DFT results

crystal; symmetry; measured; functional; formation energy [eV per atom]
monoclinic NaNiO₂; -; -; r2SCAN+U+rVV10; -1.35
Sc5Ge3; P63/mcm; -; DFT (r2SCAN); -0.92
Ac₄Te₅S; P2₁/m; -; r2SCAN+rVV10; -2.00
rubidium potassium chloride RbK₄Cl₅; Pmmm; -; r2SCAN+rVV10; -2.25
cesium lithium sulfide CsLi₃S₂; C2/m; -; DFT (r2SCAN); -1.42
NbTe₂Cl₆; C2/m; -; r2SCAN+rVV10; -1.16
cobalt oxide CoO; C222₁; CoO (Fm-3m): formation enthalpy = -237.9 kJ/mol; r2SCAN+U; -1.20
CoNi₁₄In₇ intermetallic; C2/m; -; DFT (r2SCAN); -0.10
potassium copper oxide K₂CuO₃; Cmc2₁; -; DFT (r2SCAN); -0.93
MnNi4Sb; F-43m; -; DFT (r2SCAN); -0.05
radium neodymium bismuth oxide Ra₂NdBiO₆; C2/m; -; r2SCAN+rVV10; -2.61
sodium magnesium platinum hydride NaMgPtH₆; F-43m; -; DFT (r2SCAN); -0.24
lithium rhenium oxide Li₂ReO₄; Cmce; -; DFT (r2SCAN); -1.98
orthorhombic Ga₂Se₃; Imm2; Ga2Se3 (phase not stated): formation enthalpy = -406 kJ/mol; r2SCAN+rVV10; -0.69
manganese zinc arsenide MnZnAs; P4/nmm; -; DFT (r2SCAN); -0.12
sodium chromium oxide Na₃Cr₄O₈; R-3m; -; DFT (r2SCAN); -2.21
copper iron sulfide CuFeS₂; P4₁2₁2; CuFeS2 (tetragonal, I-42d): formation enthalpy = -190.4 kJ/mol, or -0.4933 eV/atom (298 K); DFT (r2SCAN); -0.51
double half-Heusler Ti₂FeNiSb₂; -; -; DFT-PBE; -0.58
CsBF₄; P4/nbm; CsBF4 (Pnma): formation enthalpy = -1888 kJ/mol (298.15 K, National Bureau of Standards critical evaluation of thermochemical measurements); hybrid DFT (HSE06); -3.16
lithium scandium uranium nitride Li₇Sc₂U₂N₈; I4/mmm; -; DFT (r2SCAN); -1.14
KBiFeOsO6; R3; -; DFT (r2SCAN); -1.43
yttrium chromium vanadium oxide Y₂CrVO₆; P2₁/c; -; DFT-PBE; -2.85
K₅As₂O₄(N₃)₃; P1; -; r2SCAN+rVV10; -0.76
iron zirconium nitride Fe₄ZrN₅; P3m1; -; DFT (r2SCAN); -0.48